Simulation summary

## Ta2Mo2CN3 in P3m1, ε_[0001] = -0.5%, uniaxial
r2SCAN results
average lateral strain: 0.131 %

## PtPd2Ni6 intermetallic in C2/m
HSE06 results
net spin moment: 0.76 Bohr magnetons per atom

## C14H6Br2O2 in P-1, 6 GPa
rVV10 results
remark: doubtful
hole conductivity effective mass (directional harmonic mean): 3.528 mₑ

## titanium tin oxide Ti3SnO in Pm-3m
rVV10+SOC results
net spin moment: 0.39 Bohr magnetons per atom

## Cd3BeS2Te2 in Pm
PBEsol results
calculated Eg^dir: 0.365 eV

## UZnGa intermetallic in P63/mmc
SevenNet-0 (machine-learned potential) results
compression modulus: 89 GPa

## hafnium oxide Hf4O in Pm-3m
PBEsol results
E_f: -1.14 eV atom⁻¹

## Pt5Ni3 in R-3m
r2SCAN results
spin polarisation in the vicinity of the Fermi level: -39.48 %
largest on-site spin moment: 1.033 μB

## Fe3Pt2Pd intermetallic in P4/mmm, spiral order, spins rotating in 120° steps
PBEsol results
mean nearest-neighbour distance: 2.652 Å

## zinc indium aluminum oxide Zn4InAlO7 in P63/mmc, ε_[1-100] = -1.6%, uniaxial
r2SCAN results
average lateral strain: 0.542 %

## palladium ruthenium germanide PdRu7Ge4 in P-3m1
MACE-MPA-0 (machine-learned potential) results
wavenumber of the lowest-lying optical phonon at the Brillouin zone centre (negative if imaginary): 57.42 cm^-1

## Cr3Rh4 intermetallic in I4/mmm, +3% isotropic strain within the (001) plane
PBEsol results
near-Fermi-level density of states (DOS, window half-width ≈ 0.2 eV): 1.155 states/eV per atom
mean biaxial stress (tension positive): 11.01 GPa

## strontium telluride Sr2Te3 in P-1
PBEsol results
wavenumber of the lowest-lying optical phonon at the Brillouin zone centre (negative if imaginary): 49.28 cm^-1

## barium ruthenium oxide Ba2Ru3O8 in C2/m, -3.6% isotropic strain within the (001) plane
r2SCAN results
V/N: 14.3 Å3/atom

## copper vanadium aluminum oxide Cu2VAlO4 in P-3m1
r2SCAN results
near-Fermi-level density of states (DOS, window half-width ≈ 0.2 eV): 0.286 states/eV per atom
spin polarisation in the vicinity of the Fermi level: 100 %
largest on-site spin moment: 1.783 μB

## mercury sulfide HgS in P3121
LDA results
V/N: 20.1 Å3/atom
experimental value: volume = 23.55 Å³/atom (diffraction)

## ordered Mg0.5Hg0.5S0.25Se0.75 in P3m1
PBEsol results
remark: doubtful: the gap is so narrow that the bands may be crossed or inverted
calculated Eg^dir: 0.079 eV

## Ni2Ge in P-62m
MACE-MPA-0 (machine-learned potential) results
remark: doubtful: it relaxed to a cell whose proportions differ from the given one's by over 8%
C44: 83.55 GPa
Voigt-Reuss-Hill Poisson ratio ν_VRH: 0.339
longitudinal sound speed in the polycrystalline material: 5.419 km s⁻¹
isotropic aggregate VS: 2.675 km s⁻¹
elastic Debye temperature θD: 391.3 K

## sulvanite-type Cu3NbTe4 in P-43m
HSE06 results
remark: doubtful
calculated Eg^dir: 1.101 eV

## barium cobalt silicide BaCo2Si in Pmmn
WC results
near-Fermi-level density of states (DOS, window half-width ≈ 0.2 eV): 1.042 states/eV per atom
spin polarisation in the vicinity of the Fermi level: -36.98 %
largest on-site spin moment: 1.199 μB

## Ge3Sn4 in R3c
AM05 results
remark: doubtful: it includes the strain energy of another functional's geometry
E_f: 0.16 eV atom⁻¹

## CrAl3 intermetallic in I4/mmm, ε_[001] = +1%, uniaxial
r2SCAN results
remark: not the ground state; doubtful
V/N: 14.8 Å3/atom

## ordered Cd0.5Hg0.5S0.25Se0.5Te0.25 in Amm2
Stillinger-Weber (force field) results
wavenumber of the lowest-lying optical phonon at the Brillouin zone centre (negative if imaginary): 49.90 cm^-1

## Rb2CaMgSb2 in P-4m2, +1% uniaxial strain along [001], other dimensions held
HSE06 results
mean nearest-neighbour distance: 3.340 Å
shortest Mg–neighbor distance in the first coordination shell: 3.069 Å
longest Mg bond length in the first coordination shell: 3.069 Å